Calculated properties

GaS in F-43m by DFT-LDA => atomic volume 24 Å³/atom; vs measured: GaS (P63/mmc): volume = 21.57 Å³/atom (diffraction)